1. Ca2EuVO6 (R-3, No. 148): DFT-r2SCAN volume 12.8 Å³/atom
2. CsVMoBr6 (P3m1, No. 156): r²SCAN+U volume 36.5 Å³/atom
3. ScVNiAl (F-43m, No. 216): DFT-PBE volume 15.2 Å³/atom
4. EuGe2-type CaSi2 (P-3m1): DFT-r2SCAN volume 21.4 Å³/atom [experiment: volume 22.25 Å³/atom (diffraction)]
5. Sr2NiTaO6 (R-3): DFT-r2SCAN volume 12.0 Å³/atom
6. GdMg6Pt3 (P-6m2): DFT-r2SCAN volume 20.3 Å³/atom
7. Lu4Ga2O (I4/mmm, No. 139): DFT-r2SCAN volume 21.1 Å³/atom
8. LiCuGa2Se4 (I-4, No. 82): DFT-r2SCAN volume 22.4 Å³/atom
9. lithium nitride (Li3N) (P6/mmm, No. 191): DFT-r2SCAN volume 10.9 Å³/atom [experiment: volume 11.36 Å³/atom (diffraction)]
10. α-KNO3 (Pnma): DFT-PBE volume 17.0 Å³/atom [experiment: volume 15.96 Å³/atom (298 K, diffraction)]
11. CaMnInO4 (C2, No. 5): DFT-r2SCAN volume 11.8 Å³/atom
12. Rh2VGa (Fm-3m): DFT-r2SCAN volume 13.7 Å³/atom
13. PbYCl5 (P212121, No. 19): r²SCAN+rVV10 volume 27.0 Å³/atom
14. Dy2ScS3 (I4/mmm, No. 139): DFT-PBEsol volume 19.2 Å³/atom
15. NdNiGa (P-62m, No. 189): DFT-PBE volume 19.3 Å³/atom
16. BaHgBO3 (C2/m): DFT-r2SCAN volume 18.2 Å³/atom
17. Ti2Ni (I4/mcm, No. 140): DFT-r2SCAN volume 14.7 Å³/atom [experiment: Ti2Ni (Fd-3m): volume 14.94 Å³/atom (diffraction)]
18. TiCu2Si2 (I4/mmm, No. 139): r²SCAN+rVV10 volume 13.3 Å³/atom
19. CaBeAs2 (Imm2): DFT-r2SCAN volume 19.2 Å³/atom
20. ferric oxide (Fe2O3) (P-3m1, No. 164): r²SCAN+U volume 11.1 Å³/atom [experiment: Fe2O3 (R-3c): volume 10.04 Å³/atom (diffraction)]
21. GaH3 (P21/c): r²SCAN+D4 volume 14.2 Å³/atom
22. K4Zn3Sb3 (R3m, No. 160): r²SCAN+rVV10 volume 34.9 Å³/atom
23. CaZnSi (Pnma, No. 62): LAK volume 20.0 Å³/atom
24. BaFeSi2O6 (P4/m, No. 83): r²SCAN+U volume 14.7 Å³/atom